When Lu2YSiC [Cmcm] is calculated with DFT (r2SCAN), the maximum local magnetic moment is 0.15 Bohr magnetons, the saturation magnetic polarisation J_s is 0.14 T and the modulus of the electron spin polarization P(E_F) is 36 %.

When Gd9La7O40Si8 [P1] is calculated with DFT (r2SCAN) (remark: the magnetic order is undecided), the maximum local magnetic moment is 6.88 Bohr magnetons, the saturation magnetic polarisation J_s is 0.09 T and the magnetic energy difference ΔE = E_other − E_FM (lowest-energy other order) is -3 meV per magnetic atom.

We ran DFT (r2SCAN) on vanadium technetium cobalt silicide (V2Tc2CoSi) [P-3m1] and found that its maximum local magnetic moment is 1.15 Bohr magnetons, its saturation magnetic polarisation J_s is 0.15 T, its modulus of the electron spin polarization P(E_F) is 96 % and its magnetic energy difference ΔE = E_other − E_FM (lowest-energy other order) is 36 meV per magnetic atom.

When Ta2W6CoAl [Cmmm] is calculated with DFT (r2SCAN), the maximum local magnetic moment is 1.00 Bohr magnetons, the saturation magnetic polarisation J_s is 0.00 T, the modulus of the electron spin polarization P(E_F) is 0.00 % and the magnetic energy difference ΔE = E_other − E_FM (lowest-energy other order) is -29 meV per magnetic atom.

We ran DFT (r2SCAN) on ZrMn6Ge6 [P6/mmm] and found that its maximum local magnetic moment is 2.44 Bohr magnetons, its saturation magnetic polarisation J_s is 0.00 T, its modulus of the electron spin polarization P(E_F) is 0.00 % and its magnetic energy difference ΔE = E_other − E_FM (lowest-energy other order) is -10.6 meV per magnetic atom. Experimentally, ZrMn6Ge6 (P6/mmm) has an ordered moment of 2.06 μB (for Mn, 300 K, neutron powder diffraction).

We ran r²SCAN+rVV10 on BrGe4Y3 [Pmmn] (remark: the magnetic order is undecided) and found that its maximum local magnetic moment is 0.07 Bohr magnetons, its saturation magnetic polarisation J_s is 0.02 T and its modulus of the electron spin polarization P(E_F) is 17 %.

When potassium scandium sulfide (K7Sc15S18) [P-3] is calculated with r²SCAN+rVV10 (remark: the magnetic order is undecided), the maximum local magnetic moment is 0.03 Bohr magnetons, the saturation magnetic polarisation J_s is 0.00 T and the modulus of the electron spin polarization P(E_F) is 1 %.

We ran DFT (r2SCAN) on intermetallic Ti2In5 [P4/mbm] and found that its maximum local magnetic moment is 0.80 Bohr magnetons, its saturation magnetic polarisation J_s is 0.00 T, its modulus of the electron spin polarization P(E_F) is 0.00 % and its magnetic energy difference ΔE = E_other − E_FM (lowest-energy other order) is -14 meV per magnetic atom.

We ran r²SCAN+U on CaFeGaO5Pb [P212121] and found that its maximum local magnetic moment is 3.91 Bohr magnetons, its saturation magnetic polarisation J_s is 0.00 T and its magnetic energy difference ΔE = E_other − E_FM (lowest-energy other order) is -191 meV per magnetic atom.

When Fe4KO12Si3 [P-1] is calculated with r²SCAN+U, the maximum local magnetic moment is 3.95 Bohr magnetons, the saturation magnetic polarisation J_s is 0.00 T and the magnetic energy difference ΔE = E_other − E_FM (lowest-energy other order) is -62.7 meV per magnetic atom.

When titanium niobium chloride (Ti2NbCl3) [C2/m] is calculated with r²SCAN+D4, the maximum local magnetic moment is 0.60 Bohr magnetons, the saturation magnetic polarisation J_s is 0.00 T, the modulus of the electron spin polarization P(E_F) is 0.00 % and the magnetic energy difference ΔE = E_other − E_FM (lowest-energy other order) is -15 meV per magnetic atom.

When vanadium sulfide (VS) [Pmmn] is calculated with r²SCAN+rVV10, the maximum local magnetic moment is 2.31 Bohr magnetons, the saturation magnetic polarisation J_s is 0.00 T and the magnetic energy difference ΔE = E_other − E_FM (lowest-energy other order) is -263 meV per magnetic atom.

When titanium cadmium nitride (Ti2CdN) [R-3m] is calculated with DFT (r2SCAN) (remark: the magnetic order is undecided), the maximum local magnetic moment is 0.19 Bohr magnetons, the saturation magnetic polarisation J_s is 0.06 T, the modulus of the electron spin polarization P(E_F) is 20 % and the magnetic energy difference ΔE = E_other − E_FM (lowest-energy other order) is 2 meV per magnetic atom.

When Ta3NbMn4Co8Sb8 [R3m] is calculated with DFT (r2SCAN) (remark: the magnetic order is undecided), the maximum local magnetic moment is 3.89 Bohr magnetons, the saturation magnetic polarisation J_s is 0.00 T, the modulus of the electron spin polarization P(E_F) is 0.00 % and the magnetic energy difference ΔE = E_other − E_FM (lowest-energy other order) is -1 meV per magnetic atom.

When Gd3NO5Ti [Cmc21] is calculated with hybrid DFT (HSE06) (remark: the magnetic order is undecided), the maximum local magnetic moment is 6.87 Bohr magnetons, the saturation magnetic polarisation J_s is 0.00 T and the magnetic energy difference ΔE = E_other − E_FM (lowest-energy other order) is -2 meV per magnetic atom.

When FeGa3La8O24V4 [P-1] is calculated with hybrid DFT (HSE06), the maximum local magnetic moment is 4.01 Bohr magnetons, the saturation magnetic polarisation J_s is 0.07 T and the magnetic energy difference ΔE = E_other − E_FM (lowest-energy other order) is -16 meV per magnetic atom.

When HHg2MgMn2Rh4 [I4/mmm] is calculated with DFT (r2SCAN) (remark: the magnetic order is undecided), the maximum local magnetic moment is 3.79 Bohr magnetons, the saturation magnetic polarisation J_s is 0.00 T, the modulus of the electron spin polarization P(E_F) is 0.00 % and the magnetic energy difference ΔE = E_other − E_FM (lowest-energy other order) is -3.8 meV per magnetic atom.

When intermetallic La3NdNi4 [P3m1] is calculated with DFT (r2SCAN) (remark: 4f moments left out), the maximum local magnetic moment is 0.18 Bohr magnetons, the saturation magnetic polarisation J_s is 0.01 T, the modulus of the electron spin polarization P(E_F) is 7 % and the magnetic energy difference ΔE = E_other − E_FM (lowest-energy other order) is 8 meV per magnetic atom.

When cesium potassium molybdenum oxide (Cs2K5Mo3O13) [P2/c] is calculated with r²SCAN+U (remark: the magnetic order is undecided), the maximum local magnetic moment is 0.93 Bohr magnetons, the saturation magnetic polarisation J_s is 0.02 T and the magnetic energy difference ΔE = E_other − E_FM (lowest-energy other order) is 0.0 meV per magnetic atom.

When barium phosphide (Ba2P) [R-3m] is calculated with r²SCAN+rVV10 (remark: the magnetic order is undecided), the maximum local magnetic moment is 0.05 Bohr magnetons, the saturation magnetic polarisation J_s is 0.07 T and the modulus of the electron spin polarization P(E_F) is 34 %.

When MnV2O3 [Cmcm] is calculated with DFT (r2SCAN), the maximum local magnetic moment is 4.05 Bohr magnetons, the saturation magnetic polarisation J_s is 0.00 T and the magnetic energy difference ΔE = E_other − E_FM (lowest-energy other order) is -387 meV per magnetic atom.

When iron niobium oxide (FeNbO4) [C2/m] is calculated with r²SCAN+U, the maximum local magnetic moment is 3.93 Bohr magnetons, the saturation magnetic polarisation J_s is 0.00 T and the magnetic energy difference ΔE = E_other − E_FM (lowest-energy other order) is -86 meV per magnetic atom.

We ran DFT (r2SCAN) on NaGdRu3Si3 [P4/nmm] (remark: the magnetic order is undecided) and found that its maximum local magnetic moment is 7.06 Bohr magnetons, its saturation magnetic polarisation J_s is 0.58 T, its modulus of the electron spin polarization P(E_F) is 12 % and its magnetic energy difference ΔE = E_other − E_FM (lowest-energy other order) is 0.0 meV per magnetic atom.

When Fe2(SO4)3 [R-3] is calculated with r²SCAN+rVV10, the maximum local magnetic moment is 3.98 Bohr magnetons, the saturation magnetic polarisation J_s is 0.00 T and the magnetic energy difference ΔE = E_other − E_FM (lowest-energy other order) is -28 meV per magnetic atom. As measured, Fe2(SO4)3 (monoclinic, P21/c) has an ordered moment of 4.52 μB (for Fe, neutron diffraction).